Computed values

Mn₉B₂Ge₄ (I4̄2m, no. 121) by DFT-PBE -> mean atomic volume 11.8 Å³ per atom
Zn₄GeSiO₈ (I4̄, no. 82), uniaxially strained by +2% along [110] by DFT-PBE -> mean atomic volume 12.2 Å³ per atom
HfNbSe₃Te, 2D slab by DFT-PBEsol -> DOS within ~0.2 eV of EF 0.459 states/eV per atom
ordered In₁.₅Ga₀.₅O₃ (R3, no. 146), biaxial ε∥ = -1.6%, (0001) plane by DFT-PBEsol -> mean atomic volume 11.7 Å³ per atom
Al₂GaAs₃ (P3m1, no. 156) by DFT-PBEsol -> crystal density 4.220 g/cc, mean distance to the closest neighbouring atom 2.456 Å, a 4.013 Å, unit cell dimension c 9.829 Å, ⟨dNN⟩ (Al site, 4-fold coordination) 2.458 Å
iron diboride (Pnma, no. 62), biaxial ε∥ = +1%, (010) plane by DFT-PBEsol -> lowest zone-center optical phonon frequency (negative if imaginary) 248.8 cm^-1
KInSTe (Pmm2, no. 25) by revPBE -> mean atomic volume 39.2 Å³ per atom
ordered Sn₀.₂Si₀.₈C (P3m1, no. 156) by r2SCAN+D3(BJ) -> effective mass of electrons 0.34 mₑ
AuIn₂Sb₂ (Aea2, no. 41) by MACE-MPA-0 (machine-learned potential) -> bulk modulus B0 47 GPa
Tl₃FeF₆ (Fm3̄m, no. 225) by PBE+U -> maximum site-projected spin moment 4.400 μB
ordered Zr₀.₅Ti₀.₅Se₂, 2D slab by DFT-r2SCAN -> workfunction 5.43 eV
NbW2MoSe8 (Pmm2), +2% uniaxial strain along [001], other dimensions held by DFT-PBE (remark: doubtful: the average over energy may be far from the value at the Fermi level itself, and can even change the other way) -> DOS within ~0.4 eV of EF 0.267 states/eV per atom
spinel trinickel tetrasulfide, uniaxially strained by +1.5% along [111] by PET-OMat-S (machine-learned potential) -> strain energy per atom 1.157 meV per atom, uniaxial stress σ (positive in tension) 1.831 GPa
BaSrTi2O6 (I4mm) by optB86b-vdW -> effective mass of electrons 0.63 mₑ
InGaO₃ (Pnma, no. 62) by HSE03 -> theoretical lowest direct band-gap energy E_dir 3.154 eV; vs observed: InGaO3 (β-Ga2O3 type, C2/m): band gap = 3.3 eV (approximate)
V₃CrPt₂Ni₁₀ (Pmm2, no. 25) by DFT-PBE -> ΔHf -0.23 eV per atom
Rb₂Nb₄Cr₂O₁₃ (C2/m, no. 12) by PBE+U -> mean atomic volume 15.3 Å³ per atom
Hg₂Zn₃S₄Se (Imm2, no. 44), +1.5% shear, axes [100] and [010] by DFT-PBE -> effective mass of electrons 0.06 mₑ
sodium arsenide (P6₃/mmc, no. 194) by r2SCAN+rVV10 -> theoretical lowest direct band-gap energy E_dir 0.714 eV
Li₄Ag₂ZnGe (R3m, no. 160), uniaxially strained by +1.5% along [0001] by DFT-PBEsol -> average Poisson strain -0.294 %
bismuth telluride, 2D slab, isotropic in-plane strain of +2.25% by DFT-PBE -> EA 4.80 eV
Ba₂ZrSnO₆ (Fm3̄m, no. 225), at 4 GPa by DFT-PBEsol -> theoretical lowest direct band-gap energy E_dir 4.466 eV; vs observed: BaZr0.5Sn0.5O3 (alloy, Pm-3m) at ambient pressure: band gap = 4.2 eV (UV-vis diffuse reflectance at room temperature)
NbMoS₄ (P6̄m2, no. 187), uniaxially strained by +1.5% along [112̄0] by PBE+D2 -> DOS within ~0.2 eV of EF 0.435 states/eV per atom
copper indium oxide (R3m, no. 160) by DFT-PBEsol (remark: without LO-TO splitting) -> maximum zone-center phonon frequency (no LO-TO splitting) 446 cm^-1; vs observed: CuInO2 (3-layer polytype, R-3m): highest zone-centre phonon = 678 cm⁻¹ (powder, Raman)